Computed values

HSE03 predicts that ZrTi3S8 (space group P2/m) has a calculated band gap of 0.61 eV. Experiment gives SrPbO3 (Pnma) a volume of 14.54 Å³/atom (diffraction). MACE-MPA-0 (machine-learned potential) gives orthorhombic strontium plumbate (SrPbO₃) (space group Imma) a volume of 15.4 Å³ per atom. PET-OMat-S (machine-learned potential) gives trigonal Nb₄Mo₂C₃ (space group P3m1) a shear modulus (Hill average) of 98.47 GPa, a Young's modulus (Hill average) of 258.0 GPa, an elastic constant C11 of 404.2 GPa, an elastic constant C12 of 126.6 GPa, an elastic constant C13 of 144.9 GPa and an elastic constant C33 of 393.5 GPa. PBE0 predicts that orthorhombic Zn₂Cd₂S₂SeTe (space group Fmm2) has an onset of strong absorption (10 per μm) of 3.890 eV, a reflectance at 589 nm of 18.04 %, a refractive index at 589 nm of 2.477, an extinction coefficient at 589 nm of 0.000, a refractive index at 193 nm of 2.855 and an extinction coefficient at 193 nm of 1.539. AM05 predicts that monoclinic ZrTi₂PtSi₄ (space group Pm) has a density of states within about 0.2 eV of the Fermi level of 0.502 states/eV per atom. HSE06 predicts that tetragonal CoNi₄ (space group I4/m) (strained +3% in shear between [110] and [001]) has a density of states within about 0.2 eV of the Fermi level of 0.280 states/eV per atom, a spin polarisation near the Fermi level of -31.64 % and a largest spin moment on one atom of 2.137 μB. r²SCAN predicts that monoclinic SrLaF₅ (space group C2/c) has an energy of formation of -4.36 eV per atom. r2SCAN-L gives tetragonal RuAu₂O₅ (space group I4mm) (at the lattice parameters of RuCu₂O₅) a density of states within about 0.2 eV of the Fermi level of 0.446 states/eV per atom. GGA-PBEsol predicts that cubic Ru₃Ge (space group Fm3̄m) has a density of 11.39 g/cm³, a mean distance to the nearest neighbour of 2.611 Å, a lattice constant a of 6.030 Å and a mean distance from the Ru site to its 8 nearest neighbours of 2.611 Å. HSE06 gives hexagonal CsRbNaAs (space group P6₃mc) (pressurized to 2 GPa) a change in volume of -12.39 %. r²SCAN gives monoclinic Li₂HgSiS₃Se (space group Cm) (remark: doubtful) a hole mass (harmonic mean over directions) of 1.430 m_e. r²SCAN predicts that CsInBiH (space group P3m1) (+1% biaxial strain in the (0001) plane) has a median energy of the optical transitions of 2.277 eV, an energy relative to the unstrained cell of 0.998 meV/atom and a mean in-plane stress, positive in tension of 0.531 GPa. GGA-PBEsol predicts that tetragonal TiIr₂Ga (space group I4/mmm) (uniaxial strain ε = -2% along [001]) has a density of states within about 0.2 eV of the Fermi level of 0.248 states/eV per atom, a mean Fermi velocity of 7.126 10⁵ m/s, an energy relative to the unstrained cell of 4.273 meV/atom and a uniaxial stress, positive in tension of -4.954 GPa. GGA-PBEsol gives cubic Mo₂ZnO₄ (space group Fd3̄m) (uniaxial strain ε = +0.75% along [110]) a volume of 10.9 Å³ per atom. MS-B86bl gives monoclinic Ti₅Ir (space group C2/m) a density of states within about 0.2 eV of the Fermi level of 1.393 states/eV per atom. MVS predicts that cubic Ru₃Ga (space group Pm3̄m) (at the lattice parameters of Fe₃Ga) has a density of states within about 0.2 eV of the Fermi level of 1.117 states/eV per atom and a mean Fermi velocity of 3.497 10⁵ m/s. HSE06 predicts that trigonal Ba₂EuSb₂ (space group P3̄m1) has a net moment of 1.40 μB per atom. GGA-PBEsol gives rhombohedral NaNCO (space group R3m) (-2.4% isotropic strain within the (0001) plane) (remark: without LO-TO splitting) a top optical phonon of 2281 cm⁻¹. r²SCAN predicts that monoclinic Ag₂MgSiSeTe₃ (space group Cm) has a shear modulus (Hill average) of 14.50 GPa, a Young's modulus (Hill average) of 39.32 GPa, a Poisson's ratio (Hill average) of 0.356, a longitudinal speed of sound in a polycrystal of 3.560 km/s and a transverse speed of sound in a polycrystal of 1.684 km/s. MACE-MPA-0 (machine-learned potential) predicts that Ga2SbB2As5 (space group Imm2) (remark: without LO-TO splitting) has a top optical phonon of 426 cm⁻¹. GLLB-SC gives Pb2Mg2SSe3 (space group P4mm) (+1.5% biaxial strain in the (110) plane) a mean electron mass of 0.24 electron masses. GGA-PBEsol gives tetragonal CaAgSn₂ (space group P4/nmm) an energy of formation of -0.40 eV per atom. r²SCAN gives Hf5Cd4Al (space group P4/mmm) (+1.5% biaxial strain in the (001) plane, other dimensions held) a density of states within about 0.2 eV of the Fermi level of 0.856 states/eV per atom, an energy relative to the unstrained cell of 6.182 meV/atom and a mean in-plane stress, positive in tension of 3.080 GPa. HSE06 gives HfAuGa (space group P-62m) an energy of formation of -0.46 eV per atom.